DFT results

Within GGA-PBEsol, cubic strontium molybdenum trioxide is found to have a Poisson's ratio (Voigt–Reuss–Hill average) of 0.310, a polycrystalline longitudinal sound velocity of 7.151 km s⁻¹, a transverse acoustic velocity vT in polycrystalline form of 3.751 km s⁻¹ and a θD from the mean sound velocity of 540.6 K. Measurements on SrMoO3 (Pm-3m) find a Debye temperature of 510 K (polycrystal, 89% dense, from elastic constants, ultrasonic pulse-echo sound speeds).
As2Te3 [C2/m] was studied in r2SCAN+D3(BJ), where its Poisson's ratio (Voigt–Reuss–Hill average) equals 0.254.
Within GGA-PBEsol, RbFeF6 [R-3m] (on the lattice of RbRuF6) (remark: doubtful: two programs disagree under PBEsol) is found to have a Poisson's ratio (Voigt–Reuss–Hill average) of 0.302, a polycrystalline longitudinal sound velocity of 2.197 km s⁻¹, a transverse acoustic velocity vT in polycrystalline form of 1.169 km s⁻¹ and a θD from the mean sound velocity of 153.1 K.
Within HSE06 hybrid DFT, Au1 Rh7 [No. 225] is found to have a Poisson's ratio (Voigt–Reuss–Hill average) of 0.301, a polycrystalline longitudinal sound velocity of 5.616 km s⁻¹, a transverse acoustic velocity vT in polycrystalline form of 2.997 km s⁻¹ and a θD from the mean sound velocity of 413.8 K.